We ran HSE06 on tetragonal perovskite ZrSrO3 and found that its formation energy is -3.5 eV atom⁻¹. In experiments on ZrSrO3 (Pnma), the formation enthalpy is -422.6 kcal/mol, or -3.665 eV/atom (298 K).
When MgC2 [P42/mnm] (biaxially strained by -1.5% in the (100) plane) is calculated with PBEsol, the CBM effective mass is 0.43 m0.
When Fe3Ti5 [Cmmm] is calculated with PBEsol, the formation energy is -0.3 eV atom⁻¹.
We ran PBEsol on Al6Ni5 [Immm] (biaxially strained by +1% in the (001) plane) and found that its density of states within about 0.4 eV of the Fermi energy is 0.403 states/eV per atom, its total energy per atom referenced to zero strain is 2.385 meV per atom and its average in-plane normal stress (+ tensile, − compressive) is 3.023 GPa.
When Mo2Nb2CN2 [Imm2] is calculated with r²SCAN+rVV10, the density of states within about 0.2 eV of the Fermi energy is 0.397 states/eV per atom.
When C4H4N6S2 [C2/c] (external pressure of 4 GPa) is calculated with r²SCAN+D3(BJ), the V/N is 10 Å³ per atom. In experiments on C4H4N6S2 (C2/c) at ambient pressure, the volume is 11.82 Å³/atom (293 K, diffraction).
We ran PBEsol on L12 Rh3V (biaxially strained by +1.6% in the (001) plane) and found that its V/N is 13 Å³ per atom. In the lab, unstrained Rh3V (Pm-3m) shows a volume of 13.55 Å³/atom (diffraction).
When Ti2NbZr3Ge4 [Amm2] (biaxially strained by -1.6% in the (100) plane) is calculated with PBEsol, the computed Eg is 0.0 eV.
When GaMnCu2 [Fm-3m] is calculated with PBEsol, the lowest zone-center optical phonon frequency (negative if imaginary) is 157.2 1/cm.
We ran r²SCAN on CoAuSn [I4/mmm] (at 12 GPa) and found that its volume change is -7.159 %.
We ran r²SCAN on ThTeF2 [Pmmn] and found that its formation energy is -3.3 eV atom⁻¹.
When LiAgAlInS4 [I-4] (+0.75% shear strain between [001] and [100]) is calculated with HSE06, the CBM effective mass is 0.29 m0.
When Hg4Sr2Ba [Immm] (biaxially strained by -4.5% in the (001) plane) is calculated with PBEsol, the computed Eg is 0.0 eV.
We ran r²SCAN on Sc5GeS4 [I4/m] and found that its unit cell dimension a is 8.357 Å, its c-axis lattice parameter is 5.285 Å, its density ρ is 3.830 g/cm³ and its mean NN distance is 2.631 Å.
We ran DD-r²SCANH on Ga2MgSe2S2 [C2] (keeping the MgAl2Se2S2 lattice) and found that its computed minimum vertical band gap is 3.109 eV.
We ran PET-MAD-S 1.6 (machine-learned potential) on Sn2Ti6As [P-62m] and found that its elastic modulus C44 is 64.42 GPa, its νH is 0.348, its longitudinal sound velocity vl (polycrystalline) is 5.178 km s⁻¹, its aggregate shear-wave velocity VS is 2.500 km s⁻¹ and its Debye temperature from elastic constants is 319.6 K.
We ran PET-OMat-S (machine-learned potential) on Ni4PtCo [Pm] and found that its bulk elastic modulus is 200 GPa.
When Zn4Mg4Se7Te [P3m1] is calculated with GW (G₀W₀@r²SCAN), the computed Eg is 2.3 eV.
We ran DD-RSH-CAM+SOC on C20H8F2Mn2O8S2 [P-1] and found that its computed minimum vertical band gap is 5.030 eV.
We ran LAK on Pt2Si3 [P63/mmc] (at 4 GPa) and found that its density of states within about 0.2 eV of the Fermi energy is 0.236 states/eV per atom.
When C8H6N2O2S4 [P-1] (at 3 GPa) is calculated with rVV10, the V/N is 11 Å³ per atom. In experiments on C8H6N2O2S4 (P-1) at ambient pressure, the volume is 12.81 Å³/atom (298 K, diffraction).
We ran CHGNet 0.3.0 (machine-learned potential) on SnAg3Sr4 [Pmm2] (biaxially strained by +3% in the (001) plane) and found that its total energy per atom referenced to zero strain is 5.828 meV per atom and its average in-plane normal stress (+ tensile, − compressive) is 0.990 GPa.
When Zn3Cd3Se5Te [P3m1] (biaxially strained by +1.6% in the (0001) plane) is calculated with MS-PBEl, the mh* (harmonic average over directions) is 0.289 m0, the total energy per atom referenced to zero strain is 3.037 meV per atom and the average in-plane normal stress (+ tensile, − compressive) is 1.185 GPa.
We ran SCAN on LaNaK2F6 [P4/mcc] (remark: doubtful: it includes the strain energy of another functional's geometry) and found that its formation energy is -3.5 eV atom⁻¹.